DFT results

3R-WS2 (space group #160), +1.2% uniaxial strain parallel to [1-100] | PET-OMAD-S+D3(BJ) (machine-learned potential) | E(ε) − E(0) 1.605 meV/atom | applied uniaxial stress (σ > 0 for tension) 2.739 GPa
orthorhombic VLi2I3F (space group #71) | HSE06 hybrid DFT | largest on-site spin moment 2.363 μB
monoclinic YSeO3F (space group #11), +1.5% uniaxial strain parallel to [100] | r2SCAN meta-GGA (remark: without LO-TO splitting) | highest phonon wavenumber at q = 0 (without LO–TO splitting) 866 cm-1
monoclinic NbTa3As2P2 (space group #8) | DFT (PBEsol) | volume per atom 16.3 Å³ per atom
tetragonal AgNaBeSiSe4 (space group #82) | HSE06 hybrid DFT | computed band gap Eg 2.61 eV
BaGa (space group R-3m) | BEEF-vdW | volume per atom 40.2 Å³ per atom
cubic Cu4PtHf (space group #216) | SCAN | volume per atom 13.0 Å³ per atom
wurtzite AlAs (space group #186) | r2SCAN meta-GGA | Voigt–Reuss–Hill shear modulus 43.94 GPa | E_Hill 110.6 GPa | C11 140.9 GPa | C12 51.48 GPa | C13 35.10 GPa | C33 161.9 GPa; vs lab value: AlAs (F-43m): shear modulus 42.4 GPa, Young's modulus 116 GPa
cubic InAgLaAl (space group #216) | r2SCAN meta-GGA | formation energy -0.29 eV per atom
zinc-blende MgSe (space group F-43m), +2% biaxial strain in the (110) plane | PET-OMAD-S (machine-learned potential) | volume per atom 26.7 Å³ per atom
Na3AgO2 (space group Ibam) | r2SCAN meta-GGA (remark: without LO-TO splitting) | highest phonon wavenumber at q = 0 (without LO–TO splitting) 484 cm-1
hexagonal AlMo (space group #194) | optB88-vdW | volume per atom 15.6 Å³ per atom
tetragonal ZnHg2CdTe4 (space group #115), (110) plane strained biaxially by +1% | r2SCAN+rVV10+SOC (remark: doubtful: the gap is so narrow that the bands may be crossed or inverted) | computed min. direct gap 0.122 eV
rhombohedral Al4ZnCdO8 (space group #160) | DFT (PBEsol) | incompressibility 189 GPa
trigonal AlAgSe2 (space group #156), -0.75% uniaxial strain parallel to [1-100] | mTASK | computed min. direct gap 2.570 eV; vs lab value: unstrained AlAgSe2 (I-42d): band gap 2.7 eV (powder, diffuse reflectance)
tetragonal CdZn4S3Se2 (space group #107) | DFT (PBEsol) | density of states N(E) averaged over approximately EF ± 0.2 eV 0.116 states/eV per atom